When B6 Cr1 O18 Sr6 Y1 [R-3] (temperature: 600 K) is calculated with r²SCAN+U, the frequency at which the normalised accumulated lattice thermal conductivity for 100 nm crystallites reaches 50% is 57 cm-1 and the frequency at which the normalised accumulated lattice thermal conductivity for 100 nm crystallites reaches 90% is 184 cm-1.
We ran r²SCAN+U on Mg2 Mo1 O6 Sc1 [P1] and found that its largest phonon frequency in the Brillouin zone is 817 cm-1, its frequency of the highest longitudinal optical (LO) mode at the Γ point is 817 cm-1, its arithmetic mean of the phonon frequencies is 380 cm-1, its Debye temperature from the mean lattice vibrational frequency is 729 K, its max. phononic bandgap width is 54 cm-1 and its zero-point energy is 70.7 meV/atom.
When As1 I1 Se1 [P21/c] is calculated with r²SCAN+rVV10 (remark: without LO-TO splitting), the maximum zone-center phonon frequency (no LO-TO splitting) is 266 cm-1.
We ran hybrid DFT (HSE06) on Al1 Ga1 N2 [Pmc21] and found that its high-frequency relative permittivity is 4.61, its refractive index (RI) is 2.15, its refractive index anisotropy (Δn) is 0.035, its R (below Eg) is 0.133 and its electronic polarizability is 5.68 Å³ per formula unit. As measured, Al0.5Ga0.5N (alloy, P63mc) has an electronic permittivity of 4.4 (film, in the basal plane, infrared ellipsometry).
We ran r²SCAN+U on La2NiCoO6 [R-3] (at 300 K) and found that its frequency at which the normalised accumulated lattice thermal conductivity for 100 nm crystallites reaches 50% is 95 cm-1 and its frequency at which the normalised accumulated lattice thermal conductivity for 100 nm crystallites reaches 90% is 391 cm-1.
When electrons in In3AlO6 [R-3] is calculated with r²SCAN + SOC, the peak τ-scaled power factor σS²/τ at room temperature is 2.0 ×10¹⁰ W/(m K² s), the peak τ-scaled power factor σS²/τ at 600 K is 5.6 ×10¹⁰ W/(m K² s) and the peak τ-scaled power factor σS²/τ at 900 K is 10 ×10¹⁰ W/(m K² s).
When Ge2 Mg1 Sr3 [Ibam] (temperature: 600 K) is calculated with DFT (r2SCAN), the frequency at 50% cumulative lattice thermal conductivity is 35 cm-1 and the frequency at 90% cumulative lattice thermal conductivity is 118 cm-1.
We ran PBEsol + SOC on cubic platinum dibismuthide and found that its superconducting Tc (mu* = 0.10) is 0.00 K and its superconducting Tc (mu* = 0.16) is 0.00 K.
We ran DFT (r2SCAN) on BaGeTeO6 [P-31c] and found that its rms thermal displacement of O atoms parallel to c at 298 K is 0.093 Å and its rms thermal displacement of O atoms normal to the c axis at 298 K is 0.085 Å.
We ran DFT (r2SCAN) on Al1 Ga1 O3 [Pna21] (temperature: 600 K) and found that its 3rd-order/2nd-order force ratio in percent for thermal displacements with classical statistics is 18, its four-phonon percentage of the total scattering rate of heat-carrying phonons is 31 and its coherence contribution to lattice thermal conductivity in percent is 64.
When In2 Pt1 [Fm-3m] is calculated with PBEsol + SOC, the plasma frequency ωp is 7.5 eV, the root-mean-square Fermi velocity is 1.09 ×10⁶ m/s, the logarithmic average phonon frequency ω_log is 10 meV, the root-mean-square phonon energy ħω_2 weighted by electron–phonon coupling is 13 meV, the λ⟨ω²⟩ is 53 meV² and the phonon energy at which the cumulative electron-phonon coupling λ(ω) reaches half its total is 12 meV.
We ran PBEsol + SOC on Sc4PdPt2Zn [R-3m] and found that its resistivity temperature coefficient α at room temperature is 0.35 % per K, its ρ(77 K) is 8.9 μΩ cm, its 300 K resistivity of a 8 nm line along the most conductive of the three axes is 55 μΩ cm, its current-weighted electron mean free path at room temperature is 3.7 nm, its Drude momentum relaxation time at room temperature is 7.6 fs and its electron thermal conductivity ke at room temperature (WF law) is 18 W/m-K.
When Au2 Se4 Si1 Sr1 [I222] is calculated with DFT (r2SCAN), the Kurtz–Perry effective second-harmonic generation coefficient dKP is 8.47 pm/V, the d_max for E(2ω) ∥ E(ω) is 11.6 pm/V and the Miller's delta is 0.041 pm/V.
When Ag1 P1 Si1 [R3m] is calculated with DFT (r2SCAN), the rms atomic displacement of silver per Cartesian direction at 0 K is 0.057 Å, the rms atomic displacement of silicon per Cartesian direction at 0 K is 0.049 Å and the rms atomic displacement of phosphorus per Cartesian direction at 0 K is 0.047 Å.
When ScB4 [P4/mbm] is calculated with DFT (r2SCAN), the energy below which phonons contribute half of the electrical resistivity at 77 K is 17 meV.
We ran r²SCAN and r²SCAN+rVV10 on RbAuCl4 (rubidium tetrachloroaurate) [C2/c] and found that its highest LO frequency of the IR-active modes is 361 cm-1.